Simulation summary

LaTiGe [P4/nmm] by PBEsol → density 6.440 g/cc, average distance from each atom to its closest neighbor 2.820 angstrom, a-axis lattice constant 4.118 angstrom, cell length c 7.887 angstrom, mean bond length between the La site and its 9 nearest neighbours 3.290 angstrom; vs measured: a = 4.17, c = 8.09 Å (powder X-ray diffraction)
stannite copper cadmium tin selenide, +1% biaxial strain in the (001) plane by PET-MAD-S 1.6 (machine-learned potential) → energy relative to the unstrained structure 0.843 meV per atom, average in-plane normal stress (+ tensile, − compressive) 0.555 GPa
TiAl [P-6m2] by RPBE → DOS near E_F (about ±0.2 eV) 1.296 states/eV per atom, average Fermi velocity 2.869 10⁵ m/s
CrHfCN [P4/mmm] by PBEsol → magnetic moment per atom 0.54 μ_B/atom
tungsten(IV) sulfide, 2D sheet by PBE → average distance from each atom to its closest neighbor 2.434 angstrom, geometric thickness (center to center of the outermost atoms) 3.157 angstrom, a-axis lattice constant 3.209 angstrom, mean bond length between the W site and its 6 nearest neighbours 2.434 angstrom
SnGeC4 [P3m1] by PET-MAD-S 1.6 (machine-learned potential) (remark: doubtful: the cell is unstable against strain in DFT) → B_0 173 GPa
CeCu2Ge2 [I4/mmm] by PBEsol → ΔH_f -0.52 eV atom⁻¹
boron nitride [P6_3/mmc], +1% biaxial strain in the (0001) plane, other dimensions held by non-SCC DFTB+LJ (tight binding) → CBM effective mass 0.63 mₑ
RuPdGe [P4/nmm] by PET-OMat-S (machine-learned potential) (remark: without LO-TO splitting) → top zone-centre optical mode 269 cm⁻¹
CoIr2NiSi4 [Pm] by MACE-MPA-0 (machine-learned potential) → average volume per atom 13.3 Å³ per atom
β-trisilicon tetranitride by LAK → reciprocal of the direction-averaged inverse hole effective mass 1.034 mₑ
scandium(III) nitride [Fm-3m], on the lattice of InN by PBE → Hill-averaged shear modulus G_H 103.9 GPa, modulus of elasticity (Hill average) 239.5 GPa, elastic stiffness c11 196.9 GPa, elastic stiffness c12 74.04 GPa, elastic stiffness c44 147.7 GPa
alpha-Ti [P63/mmc] by LDA → DOS near E_F (about ±0.2 eV) 1.049 states/eV per atom
lead zirconate titanate 50/50 [Pmm2] by LDA (remark: doubtful) → CBM effective mass 0.86 mₑ
niobium(II) oxide [Pm-3m] by r2SCAN → DOS near E_F (about ±0.2 eV) 0.334 states/eV per atom
BaSrZr2O6 [Amm2] by LDA (remark: doubtful: it includes the strain energy of another functional's geometry) → ΔH_f -3.66 eV atom⁻¹
B2SbAs [P-4m2] by PBEsol → Hill-averaged shear modulus G_H 101.7 GPa, modulus of elasticity (Hill average) 237.9 GPa, elastic stiffness c11 266.7 GPa, elastic stiffness c12 23.73 GPa, elastic stiffness c13 67.35 GPa
titanium(III) nitride by PBE → average volume per atom 9.7 Å³ per atom; vs measured: volume = 9.51 Å³/atom (diffraction)
Nb5P6 [P6_3/mcm] by MACE-MPA-0 (machine-learned potential) (remark: without LO-TO splitting) → top zone-centre optical mode 326 cm⁻¹
AlIn [P4/mmm], +4.5% uniaxial strain along [001], other dimensions held by PBE (remark: without LO-TO splitting) → top zone-centre optical mode 175 cm⁻¹
Au3Ag2In2Bi3 [C2/m] by PET-OMat-S (machine-learned potential) (remark: without LO-TO splitting) → top zone-centre optical mode 148 cm⁻¹
AlInO3 [R3c], at 15 GPa by PBE → average volume per atom 9.7 Å³ per atom
TiWAgCu [P4mm] by PBEsol → a-axis lattice constant 3.200 angstrom, cell length c 5.843 angstrom, density 11.19 g/cc, average distance from each atom to its closest neighbor 2.657 angstrom
TaRuO4 [P2_1/c] by MACE-MPA-0 (machine-learned potential) → B_0 250 GPa
TiGe [P6_3/mmc] by PET-OMAD-S (machine-learned potential) → B_0 89 GPa
NbZrMo2Si8 [Amm2] by r2SCAN → density 5.586 g/cc, average distance from each atom to its closest neighbor 2.521 angstrom, a-axis lattice constant 7.703 angstrom, unit-cell edge length b 3.452 angstrom, cell length c 13.43 angstrom, mean bond length between the Mo site and its 10 nearest neighbours 2.639 angstrom
TaPt2Se4Te2 [C2/m] by LDA → average volume per atom 22.8 Å³ per atom
aluminium antimonide by PET-MAD-S 1.6 (machine-learned potential) (remark: without LO-TO splitting) → top zone-centre optical mode 305 cm⁻¹; vs measured: highest zone-centre phonon = 319 cm⁻¹ (infrared reststrahlen reflectivity)
NbRuCo [Imma] by PBEsol → a-axis lattice constant 4.790 angstrom, unit-cell edge length b 4.981 angstrom, cell length c 6.899 angstrom, density 10.21 g/cc, average distance from each atom to its closest neighbor 2.554 angstrom, shortest Co nearest-neighbour distance 2.395 angstrom
SnGeSSe [Pmc2_1] by LDA → average volume per atom 22.3 Å³ per atom
HgSiBi2 [P3m1], at 4.5 GPa by revPBE → DOS near E_F (about ±0.2 eV) 0.491 states/eV per atom, average Fermi velocity 4.904 10⁵ m/s
Sb2Se2Te [R-3m] by rVV10 → Hill-averaged shear modulus G_H 22.18 GPa, modulus of elasticity (Hill average) 55.73 GPa, elastic stiffness c11 78.58 GPa, elastic stiffness c12 24.49 GPa, elastic stiffness c13 25.32 GPa, elastic stiffness c33 46.12 GPa